[r2SCAN+rVV10] TlHCl2 [#11], 2D sheet, N = 3 layers: electron affinity = 3.40 eV
[r2SCAN+rVV10] M'-yttrium orthotantalate, Nb_Y, 1 out of 4: total spin moment per cell = 2 μB, largest local magnetic moment (spin contribution) = 1.167 μB
[LDA] TiRu2Al [#123]: density of states within about 0.2 eV of the Fermi energy = 0.642 states/eV per atom, ⟨v_F⟩ = 3.894 10⁵ m/s
[PBEsol] Hf2N2Se [#71], (100) facet, film 5.3 angstroms in thickness: E_surf = 2.02 J m-2
[optPBE-vdW] Sr2YAg2 [#127], In_Ag, 1 out of 12: density of states within about 0.4 eV of the Fermi energy = 0.947 states/eV per atom
[LDA] IrCoGa2 [#123], (110) facet, film 8.3 angstroms in thickness: density of states within about 0.2 eV of the Fermi energy = 0.679 states/eV per atom, largest local magnetic moment (spin contribution) = 0.001 μB
[PBEsol] PbSe [P63/mmc]: atomic volume = 28.8 A^3/atom [observed: PbSe (Fm-3m): volume 28.67 Å³/atom (298 K, diffraction)]
[HSE06] CaAgBi [Cmc21], neutral Ag vacancy, 24-atom cell: computed gap between the highest occupied and lowest unoccupied levels = 0.000 eV